tetragonal (P42/nmc) HfO2 with N on 1.56% of the anion sites and F on 1.56% of the anion sites, supercell of Hf32O62NF, σij = 0 for all components
functional: LDA
remark: not checked against measurements
shortest edge of the pseudocubic cell: 5.009 Å
middle edge of the pseudocubic cell: 5.009 Å
longest edge of the pseudocubic cell: 5.105 Å

amorphous InGaZnO4 (cooled at 3 K/ps), Zn atom (bonded to 4 O; 3.77 Å from the defect) at interstitial H (charge -1; as H on metal; nearest metals Ga at 1.7 Å, Zn at 1.9 Å, Ga at 2.4 Å, Ga at 2.6 Å and Ga at 3.2 Å)
functional: LAK on r²SCAN geometries
remark: such values missed their lab check; a learned potential made the glass; usually not the lowest form at this charge
quadrupole coupling C_Q of ⁶⁷Zn: 15.3 MHz

Si(111) covered by 1 ML H (one per top Si atom), etch step (*Si)SiF3 → *SiF + SiF2(g) (SiF2 leaving), surface area of 1.15 nm² per cell
functional: RPBE//r²SCAN+rVV10
remark: r2SCAN+rVV10 missed its lab check on barriers
activation barrier: 2.11 eV
reverse barrier (from the adsorbed products): 0.41 eV
overall barrier (largest rise from any state to a later one, desorption included): 2.11 eV

polar orthorhombic (Pca21) ZrO2 with Fe on 6.25% of the cation sites and compensating vacancies on 1.56% of the O sites, zero stress, single Zr30Fe2O63 SQS, homogeneous polarization switching via the tetragonal phase
functional: HSE06 on r²SCAN+rVV10 geometries
calculated band gap (at the transition state): 4.00 eV

Ta2Se (No. 129)
functional: r2SCAN
remark: without dispersion, so weakly bound layers or chains may lie too far apart
lattice constant a: 3.375 Å
lattice constant c: 10.286 Å
experiment: a = 3.375, c = 9.832 Å

otherwise H-covered Ge(001)-2×1, reaction Si2H6(g) → Si2H5* + H* (dissociative adsorption; Si2H5 goes to the Ge atom and H to the Sn atom) at the two atoms of one dimer (bare Ge and bare Sn), 2.56 nm² cell
functional: r²SCAN+rVV10
length of the new Si-Ge bond in the product: 2.38 Å
length of the new H-Sn bond in the product: 1.72 Å

the gas-phase reaction TiHCl3 → TiCl2 + HCl
functional: ωB97M-V//PBE0-D3(BJ)
remark: not checked against measurements; spin-contaminated; the products need a change of spin
activation enthalpy at 298 K (one step): 199.0 kJ/mol
Gibbs energy of activation at 298 K and 1 bar (one step): 192 kJ/mol
Gibbs energy of activation at 500 K and 1 bar (one step): 189 kJ/mol
Gibbs energy of activation at 700 K and 1 bar (one step): 186 kJ/mol

rutile (TiO2), F-on-O substitution
functional: HSE06
remark: the host's gap is unsure; this method missed its lab check
transition level above valence band (+1/0): 3.21 eV
transition level below conduction band (+1/0): 0.20 eV